With HSE06+D3, we obtain for Cd4Cl3FAt4 (space group I-42m) a theoretical smallest direct gap of 1.512 eV.
With LDA, we obtain for Sc3InN4 (space group P4/mmm) (+0.5% uniaxial strain along [001]) a theoretical VBM–CBM gap of 0.26 eV.
Calculations on SnGa2GeSe2 (space group Cm) with r2SCAN+D3(BJ) (remark: doubtful: it includes the strain energy of another functional's geometry) yield a mixing enthalpy with respect to R-3m GaGeSe and R-3m GaSnSe of -3.329 meV per atom.
Calculations on Ca2SnGeSe4 (space group P2/m) with AK13 yield an average high-frequency dielectric constant of 8.277 and a mean long-wavelength refractive index of 2.877.
With r2SCAN+SOC, we obtain for CuLuSi (space group P63mc) (biaxial ε∥ = +3%, (0001) plane) a volume per atom of 17.5 Å³ per atom. When unstrained CuLuSi (P63/mmc) is measured, the volume is 17.33 Å³/atom (diffraction).
With HISS, we obtain for SnGaSe3 (space group P-31m) (+1.5% biaxial strain in (0001), no Poisson relaxation) a theoretical VBM–CBM gap of 0.62 eV.
Calculations on RbScGeBr6 (space group P312) with LDA yield a theoretical smallest direct gap of 2.708 eV.
Calculations on ZnHgCdTe3 (space group Imm2) with PBEsol yield a softest optical mode frequency at q = 0 (negative if unstable) of 25.57 cm⁻¹, a κl,avg (300 K) of 1.898 W m⁻¹ K⁻¹ and a lattice thermal conductivity (κxx + κyy + κzz)/3 at 300 K with one isotope per element of 1.915 W m⁻¹ K⁻¹.